* As2Se3 (arsenic triselenide) in No. 12, +4.5% biaxial strain in the (100) plane: LDA volume 23.5 Å3/atom; vs observed: unstrained As2Se3 (C2/m): volume = 23.13 Å³/atom (diffraction)
* NbO8Ru3 in No. 148: PBE volume 10.0 Å3/atom
* AlCl2P2Sb in No. 10: PBE volume 23.2 Å3/atom
* AgCuS in Cmcm: PBE volume 19.2 Å3/atom; vs observed: volume = 18.00 Å³/atom (diffraction)
* Au3Pd in No. 139: PET-OMat-S (machine-learned potential) volume 17.2 Å3/atom
* Hf2N5Ti3 in No. 139: PBEsol volume 10.3 Å3/atom
* AsIn6Sb5 in No. 8: PBEsol volume 33.5 Å3/atom
* AgGa6Pd in No. 123: MACE-MPA-0 (machine-learned potential) volume 18.9 Å3/atom
* Ni8GeSi7 in Pm: r2SCAN volume 12.1 Å3/atom
* CsTlHfF6 in P3m1: PBE volume 19.8 Å3/atom
* GeMoSi in No. 43: MACE-MPA-0 (machine-learned potential) volume 14.4 Å3/atom
* NbS7SeW3 in No. 8, +1% uniaxial strain along [100]: PBE+D3(BJ) volume 18.1 Å3/atom
* Cr2ZrCN2 in I4mm, -2.4% biaxial strain in the (001) plane: PBEsol volume 9.5 Å3/atom
* cubic scandium nitride: r2SCAN volume 11.4 Å3/atom; vs observed: volume = 11.39 Å³/atom (diffraction)
* Ba2HgO4Zn in No. 123, +1% biaxial strain in the (001) plane: PBE volume 19.6 Å3/atom
* SnSO4 (stannous sulfate) in No. 62: rVV10 volume 13.8 Å3/atom; vs observed: volume = 13.87 Å³/atom (diffraction)